{"formula": "Ru3Rh", "sg": "P-6m2, no. 187", "case": "(0001) biaxial strain, ε = -1.5%", "xc": "PET-MAD-S 1.6 (machine-learned potential)", "minimum optical phonon frequency ω_min at the Γ point (imaginary modes negative) [1/cm]": 118.4}
{"formula": "CsCl-type PdAl", "case": "(110) biaxial strain, ε = +1%", "xc": "GGA-PBEsol", "minimum optical phonon frequency ω_min at the Γ point (imaginary modes negative) [1/cm]": 218.6}
{"formula": "LaAgOS", "sg": "P3m1, no. 156", "case": "(0001) biaxial strain, ε = +1.6%", "xc": "PET-OMat-S (machine-learned potential)", "minimum optical phonon frequency ω_min at the Γ point (imaginary modes negative) [1/cm]": 29.25}
{"formula": "Lu2ScInN4", "sg": "I-4m2, no. 119", "xc": "GGA-PBEsol", "minimum optical phonon frequency ω_min at the Γ point (imaginary modes negative) [1/cm]": 126.4}
{"formula": "K2TaNbO6", "sg": "P4/mmm, no. 123", "case": "uniaxial strain ∥ [001]: -1.2%", "xc": "PET-OMat-S (machine-learned potential)", "minimum optical phonon frequency ω_min at the Γ point (imaginary modes negative) [1/cm]": -185.8}
{"formula": "cubic BaZrO3", "sg": "Pm-3m", "case": "at 9 GPa", "xc": "GGA-PBE", "minimum optical phonon frequency ω_min at the Γ point (imaginary modes negative) [1/cm]": 121.1}
{"formula": "InAl3O6", "sg": "Cm, no. 8", "xc": "SevenNet-l3i5+D3(BJ) (machine-learned potential)", "minimum optical phonon frequency ω_min at the Γ point (imaginary modes negative) [1/cm]": 119.2}
{"formula": "HgZnTe2", "sg": "P3m1, no. 156", "case": "uniaxial strain ∥ [0001]: +0.5%", "xc": "Stillinger-Weber (force field)", "minimum optical phonon frequency ω_min at the Γ point (imaginary modes negative) [1/cm]": 45.52}
{"formula": "AgBiCl4", "sg": "C2/m, no. 12", "xc": "SevenNet-l3i5+D3(BJ) (machine-learned potential)", "minimum optical phonon frequency ω_min at the Γ point (imaginary modes negative) [1/cm]": 23.79}
{"formula": "K2LiSb", "sg": "Cmcm, no. 63", "xc": "PBE+U", "minimum optical phonon frequency ω_min at the Γ point (imaginary modes negative) [1/cm]": 57.41}
{"formula": "ScCuOTe", "sg": "Pmm2, no. 25", "case": "+3% biaxial strain in (001), no Poisson relaxation", "xc": "GGA-PBEsol", "minimum optical phonon frequency ω_min at the Γ point (imaginary modes negative) [1/cm]": 46.01}
{"formula": "2H-SiGe", "case": "+3% biaxial strain in (0001), no Poisson relaxation", "xc": "GGA-PBEsol", "minimum optical phonon frequency ω_min at the Γ point (imaginary modes negative) [1/cm]": 66.76}
{"formula": "InSbSe2Te", "sg": "R3m, no. 160", "case": "lattice fixed to that of BiSbSe2Te", "xc": "DFT-LDA", "minimum optical phonon frequency ω_min at the Γ point (imaginary modes negative) [1/cm]": 40.98}
{"formula": "ZnCdTe2", "sg": "P-4m2, no. 115", "case": "+3.6% biaxial strain in (001), no Poisson relaxation", "xc": "PET-OMat-S (machine-learned potential)", "minimum optical phonon frequency ω_min at the Γ point (imaginary modes negative) [1/cm]": 47.03}
{"formula": "Cs2VPbCl6", "sg": "Fm-3m, no. 225", "case": "lattice fixed to that of Cs2VPbBr6", "xc": "GGA-PBEsol", "minimum optical phonon frequency ω_min at the Γ point (imaginary modes negative) [1/cm]": 17.76}
{"formula": "AgCu2Al", "sg": "P3m1", "xc": "SevenNet-l3i5 (machine-learned potential)", "minimum optical phonon frequency ω_min at the Γ point (imaginary modes negative) [1/cm]": 29.90}
{"formula": "smithsonite (ZnCO3)", "sg": "R-3c", "case": "+0.8% biaxial strain in the (0001) plane", "lab value": "unstrained ZnCO3 (R-3c): refractive index 1.7; unstrained ZnCO3 (smithsonite, R-3c): size of the birefringence 0.228 (at 589 nm)", "xc": "r²SCAN", "minimum optical phonon frequency ω_min at the Γ point (imaginary modes negative) [1/cm]": 150.6, "mean electronic dielectric constant ε_∞": 3.240, "isotropically averaged refractive index n(λ → ∞)": 1.800, "Δn (n_e − n_o)": -0.232}
{"formula": "OsRu3Sb8", "sg": "C2/m, no. 12", "xc": "PET-OMat-S (machine-learned potential)", "minimum optical phonon frequency ω_min at the Γ point (imaginary modes negative) [1/cm]": 66.49}
{"formula": "TiSiO4", "sg": "C2, no. 5", "xc": "SevenNet-l3i5 (machine-learned potential)", "minimum optical phonon frequency ω_min at the Γ point (imaginary modes negative) [1/cm]": -27.37}
{"formula": "GeSc2STe3", "sg": "Imm2, no. 44", "xc": "SevenNet-0 (machine-learned potential)", "remark": "doubtful: it relaxed to a cell whose proportions differ from the given one's by over 8%", "minimum optical phonon frequency ω_min at the Γ point (imaginary modes negative) [1/cm]": -114.5}
{"formula": "TiSe", "sg": "P63/mmc, no. 194", "case": "+2.4% biaxial strain in (0001), no Poisson relaxation", "xc": "SevenNet-l3i5 (machine-learned potential)", "minimum optical phonon frequency ω_min at the Γ point (imaginary modes negative) [1/cm]": 142.8}
{"formula": "GeSi3", "sg": "C2", "xc": "MACE-MPA-0 (machine-learned potential)", "minimum optical phonon frequency ω_min at the Γ point (imaginary modes negative) [1/cm]": 87.20}
{"formula": "CuAu-ordered GaAlN2", "sg": "P-4m2, no. 115", "case": "(110) biaxial strain, ε = +3%", "lab value": "Al0.5Ga0.5N (alloy, P63mc): electronic permittivity 4.4 (film, in the basal plane, infrared ellipsometry)", "xc": "GGA-PBEsol", "minimum optical phonon frequency ω_min at the Γ point (imaginary modes negative) [1/cm]": 244.1, "mean electronic dielectric constant ε_∞": 5.300, "isotropically averaged refractive index n(λ → ∞)": 2.302}
{"formula": "CdI2-type PdTe2", "case": "(0001) biaxial strain, ε = +1%", "xc": "MACE-MPA-0 (machine-learned potential)", "minimum optical phonon frequency ω_min at the Γ point (imaginary modes negative) [1/cm]": 59.42}
{"formula": "Y2Sc5N7", "sg": "R-3m, no. 166", "xc": "PET-MAD-S 1.6 (machine-learned potential)", "minimum optical phonon frequency ω_min at the Γ point (imaginary modes negative) [1/cm]": 83.80}
{"formula": "wurtzite BN", "xc": "GGA-PBEsol", "minimum optical phonon frequency ω_min at the Γ point (imaginary modes negative) [1/cm]": 468.2}
{"formula": "Ti2TaCu3", "sg": "P3m1, no. 156", "xc": "PET-MAD-S 1.6 (machine-learned potential)", "minimum optical phonon frequency ω_min at the Γ point (imaginary modes negative) [1/cm]": -28.91}
{"formula": "LiPdGa2", "sg": "Fm-3m", "case": "+2.4% biaxial strain in the (001) plane, other dimensions held", "xc": "AM05", "minimum optical phonon frequency ω_min at the Γ point (imaginary modes negative) [1/cm]": 138.9}
{"formula": "LaSi2TaO8", "sg": "I-4m2, no. 119", "case": "pressure: 5 GPa", "xc": "r²SCAN", "minimum optical phonon frequency ω_min at the Γ point (imaginary modes negative) [1/cm]": 61.26}
{"formula": "PdPt2Ni3Si6", "sg": "P4mm, no. 99", "xc": "SevenNet-l3i5 (machine-learned potential)", "minimum optical phonon frequency ω_min at the Γ point (imaginary modes negative) [1/cm]": 47.61}
{"formula": "Cr2OSe", "sg": "R-3m", "xc": "PET-OMat-S (machine-learned potential)", "remark": "not the ground state", "minimum optical phonon frequency ω_min at the Γ point (imaginary modes negative) [1/cm]": -212.6}
{"formula": "Cu2Al2S3Se", "sg": "C2, no. 5", "xc": "PET-OMAD-S+D3(BJ) (machine-learned potential)", "minimum optical phonon frequency ω_min at the Γ point (imaginary modes negative) [1/cm]": 61.52}